ZnCN2 [I-4m2] was studied in r2SCAN (remark: without LO-TO splitting), where its top optical phonon equals 2102 cm-1.
GeSbSe₂Br [R3m] was studied in r²SCAN+rVV10 (remark: without LO-TO splitting), where its top optical phonon equals 230 cm-1.
Na₄Al₃Ti₃O₁₂Cl [P4̄3n] was studied in r2SCAN (remark: without LO-TO splitting), where its top optical phonon equals 930 cm-1.
MgSO₄ [I4₁/amd] was studied in r2SCAN (remark: without LO-TO splitting), where its top optical phonon equals 1174 cm-1. In experiments on MgSO4 (Pnma), the highest zone-centre phonon is 1256 cm⁻¹ (powder, Raman spectroscopy).
Within r²SCAN+rVV10, Ba₂HfS₄ [I4/mmm] (remark: without LO-TO splitting) is found to have a top optical phonon of 370 cm-1.
Ac2ScAlO6 [Fm-3m] was studied in r²SCAN+rVV10 (remark: without LO-TO splitting), where its top optical phonon equals 769 cm-1.
Within r2SCAN, ScRu₂NbTe₂ [P4̄m2] (remark: without LO-TO splitting) is found to have a top optical phonon of 258 cm-1.
Within r2SCAN, Zr(SCN)₂S [P1̄] (remark: without LO-TO splitting) is found to have a top optical phonon of 2107 cm-1.
RbLiBeF₄ [F4̄3m] was studied in r2SCAN (remark: without LO-TO splitting), where its top optical phonon equals 821 cm-1.
Within HSE06, BiHg2BeF7 [Pc] (remark: without LO-TO splitting) is found to have a top optical phonon of 923 cm-1.
Within r2SCAN, Mg₃SiO₄F₂ norbergite (remark: without LO-TO splitting) is found to have a top optical phonon of 991 cm-1.
Within r²SCAN+D4, HgNbO₃ [P1̄] (remark: without LO-TO splitting) is found to have a top optical phonon of 779 cm-1.
Na2Ag2Br3Cl [P4/mmm] was studied in PBEsol (remark: without LO-TO splitting), where its top optical phonon equals 202 cm-1.
Mg₂VN₃ [Cc] was studied in r2SCAN (remark: without LO-TO splitting), where its top optical phonon equals 855 cm-1.
BiScB2S6 [R-3] was studied in r²SCAN+rVV10 (remark: without LO-TO splitting), where its top optical phonon equals 835 cm-1.
Be(N₃)Cl [P2₁/m] was studied in r²SCAN+rVV10 (remark: without LO-TO splitting), where its top optical phonon equals 2416 cm-1.
NaAlS₂ [I4/mcm] was studied in r²SCAN+rVV10 (remark: without LO-TO splitting), where its top optical phonon equals 503 cm-1.
K₂Li(SCN)₃ [Pna2₁] was studied in r2SCAN (remark: without LO-TO splitting), where its top optical phonon equals 2124 cm-1.
Bi₂HgSe₂Cl₄ [C2/m] was studied in PBEsol (remark: without LO-TO splitting), where its top optical phonon equals 247 cm-1.
Within r²SCAN+rVV10, NbO₂Cl [P2₁/m] (remark: without LO-TO splitting) is found to have a top optical phonon of 732 cm-1.
Within r²SCAN+rVV10, Cs₂SiSb₂ [Ibam] (remark: without LO-TO splitting) is found to have a top optical phonon of 362 cm-1.
Within r2SCAN, Sr₃Ga₂N₄ [C2/c] (remark: without LO-TO splitting) is found to have a top optical phonon of 631 cm-1.
Within r²SCAN+rVV10, BaS₃ [P4̄2₁m] (remark: without LO-TO splitting) is found to have a top optical phonon of 468 cm-1.
Sr(N₃)₂ [Ccce] was studied in r2SCAN (remark: without LO-TO splitting), where its top optical phonon equals 2197 cm-1.
BiAlB₂S₆ [P1] was studied in r²SCAN+rVV10 (remark: without LO-TO splitting), where its top optical phonon equals 991 cm-1.
Within r²SCAN+rVV10, TaWO₅I [Cm] (remark: without LO-TO splitting) is found to have a top optical phonon of 1002 cm-1.
RbSrBeF₅ [P3m1] was studied in r2SCAN (remark: without LO-TO splitting), where its top optical phonon equals 911 cm-1.
SbBO₃ [Cc] was studied in r2SCAN (remark: without LO-TO splitting), where its top optical phonon equals 1330 cm-1.
Sr₄As₂O [I4/mmm] was studied in PBEsol (remark: without LO-TO splitting), where its top optical phonon equals 353 cm-1.
Na3LuF6 [R3] was studied in r²SCAN+rVV10 (remark: without LO-TO splitting), where its top optical phonon equals 480 cm-1.
Within r2SCAN, BaZnPF [P4/nmm] (remark: without LO-TO splitting) is found to have a top optical phonon of 320 cm-1.
CsBi₂ClF₆ [P3̄m1] was studied in r²SCAN+rVV10 (remark: without LO-TO splitting), where its top optical phonon equals 499 cm-1.